Simulation summary

1. TiZrBa$_2$O$_6$ (P4mm, No. 99), at 6 GPa: DFT (PBEsol) density 6.385 g/cm³, mean distance to the nearest neighbour 2.118 Å, shortest distance from Ti to another atom 1.820 Å
2. HfTi2IrSi4 (Pm): DFT (PBEsol) density of states within about 0.2 eV of the Fermi level 0.495 states/eV per atom
3. InSe, 2D form: PBE+D4 mean electron effective mass 0.18 m_e
4. Hf$_2$BiKO$_6$ (Amm2, No. 38), +2.4% biaxial strain in the (001) plane: DFT (PBE) longest distance from Bi to its first shell of neighbours 2.493 Å, strain normal to the (001) plane -1.926 %
5. CdAgMg$_2$ (Fm-3m, No. 225), at 2 GPa: DFT (PBEsol) lattice constant a 6.647 Å, density 6.083 g/cm³, mean distance to the nearest neighbour 2.878 Å, shortest distance from Cd to its first shell of neighbours 2.878 Å, longest distance from Cd to its first shell of neighbours 2.878 Å, change in volume -2.952 %
6. Ni$_5$Pt$_3$CoFe$_3$ (Pmm2, No. 25): MACE-MPA-0 (machine-learned potential) volume 13 Å³/atom
7. ZnHgS$_2$ (Cm, No. 8): r2SCAN meta-GGA lattice constant a 14.78 Å, lattice constant b 3.966 Å, lattice constant c 9.622 Å, density 6.051 g/cm³, mean distance to the nearest neighbour 2.411 Å, β of the conventional cell 105.5 °
8. GaFe$_3$B (Pm-3m, No. 221), no spin: DFT (PBE) (remark: doubtful) density of states within about 0.4 eV of the Fermi level 1.581 states/eV per atom
9. rock-salt NaH: PET-OMat-S (machine-learned potential) volume 14 Å³/atom; vs measured: volume 14.53 Å³/atom (diffraction)
10. Nb$_4$Na$_2$O$_{11}$ (C2/m, No. 12): DFT (PBEsol) (remark: doubtful) mean electron effective mass 1.41 m_e
11. defect chalcopyrite Ga$_2$CdSe$_4$: r2SCAN meta-GGA lattice constant a 5.814 Å, lattice constant c 10.81 Å, density 5.160 g/cm³, mean distance to the nearest neighbour 2.456 Å; vs measured: a = 5.743, c = 10.73 Å (defect chalcopyrite, 298 K), density 5.34 g/cm³ (thiogallate type (defect chalcopyrite))
12. Zr$_3$HfS$_8$ (P1, No. 1): DFT (PBE) (remark: doubtful: it includes the strain energy of another functional's geometry) formation energy -1.5 eV/atom